Bulk modulus: theory against experiment

YbTe (Fm-3m)
- calculated, LDA: 50 GPa
- calculated, r²SCAN: 42 GPa
- calculated, HSE06: 38.1 GPa
- calculated, GGA-PBEsol: 44.6 GPa
- calculated, PBE0: 38.5 GPa
- calculated, B3LYP: 35.4 GPa
- calculated, vdW-DF-cx: 45.8 GPa
- calculated, r2SCAN0: 40.9 GPa
- experiment: 46 GPa (powder, high-pressure X-ray diffraction)

chalcopyrite CuFeS2
- calculated, r²SCAN: 83 GPa
- experiment: 77 GPa (chalcopyrite, tetragonal, 300 K, high-pressure powder neutron diffraction)
- experiment: 69.9 GPa (chalcopyrite, tetragonal, powder, high-pressure X-ray diffraction)

akimotoite (MgSiO3)
- calculated, HSE06: 213 GPa
- calculated, HSEsol: 220 GPa
- calculated, r2SCAN+D3: 218 GPa
- calculated, LDA: 215 GPa
- calculated, GGA-PBEsol: 202.2 GPa
- calculated, revTPSS: 201 GPa
- calculated, PET-OMat-S (machine-learned potential): 188.1 GPa
- calculated, revPBE: 179 GPa
- experiment: 212 GPa (ilmenite, adiabatic)
- experiment: 208 GPa (Brillouin scattering)
- experiment: 210 GPa (ilmenite)

Cu2CoSnSe4 (I-42m)
- calculated, r²SCAN: 64.9 GPa
- experiment: 51.2 GPa (stannite, ceramic, 300 K, ultrasonic)